Formula  Space group  Theory  Calculated energy band gap [eV]  measured
Ga15Al16Si2As31  R3m  HSEsol  0.41  -
ScGa5(BO3)6  P-3  DD-r2SCANH with spin-orbit coupling  7.91  -
sodium dititanate (Na2Ti2O5)  Ima2  HSE  3.99  -
Cs20Ag8BiAu2Ta9Te40  F222  HSE  0.87  -
Si3CO4  Cmcm  DD-RSH-CAM  9.27  -
Li2MgF4  P4_122  r²SCAN  8.72  -
cubic double perovskite Ba2YBiO6  -  HSE  3.97  -
NaNbS6  Cc  HSE  1.80  -
KNa2Cu2AgP2  P-3m1  r²SCAN  0.72  -
Ba15Cu8CdW8O48  P-4m2  r2SCAN+U  1.96  -
lithium triniobate (LiNb3O8)  P-42_1m  HSE  3.59  LiNb3O8 (P21/c): band gap = 3.76 eV (powder, diffuse reflectance)
Mg6AsP3  Ia-3  HSE  2.24  -
Bi8Ga14HfRuO36  P2  r2SCANh  1.67  -
InAl3P4  Pmc21  evGW0  2.87  -
Rb2NaRuBr6  P21/c  HSE  1.94  -
GaAl2Se3  P6_3/mcm  G0W0 with spin-orbit coupling  2.56  -
NiCu2Au5  P4/mmm  r²SCAN  0.00  -
Ba3Si4Te  Pnma  HSE  1.94  -
CuScHf2N4  Cmmm  HSE  0.00  -
KNi2GaO6  P-31m  r2SCAN+U  1.94  -
BaCdHfTe4  Ama2  HSE  2.68  -
ScIrO4  P2_1/c  HSE  1.21  -
Ni4Cu7Ga  P63  r²SCAN  0.00  -
CaAgAsS3  P213  HSE  3.63  -
Hf3Ti9Sn6C8  Pm  r²SCAN  0.00  -
antifluorite rubidium oxide  -  HSE  2.68  -
Na14Cd3Sb4O20  P-1  r²SCAN  2.35  -
Al3As5O12  R3  HSE  5.04  -
YMn11Ge11O33(BO3)  P1  HSE  2.88  -
Ge4Te3Se  R3m  HSEsol  0.35  -
Si4N5  C2/m  HSE  3.83  -
potassium tetraperoxotantalate (K3Ta(O2)4)  I-42m  HSE  5.47  -